Simulation summary

| Compound | Symmetry | System | experiment | Theory | Computed smallest direct gap [eV] |
|---|---|---|---|---|---|
| HfZrS4 | P2/m | -3% axial strain in the [010] direction | - | CAM-B3LYP | 4.176 |
| InAlP2 | P3m1 | +1.5% biaxial strain in the (0001) plane | Al0.5In0.5P (alloy, F-43m): smallest direct gap = 2.69 eV (film, 5 K) | N12 | 1.769 |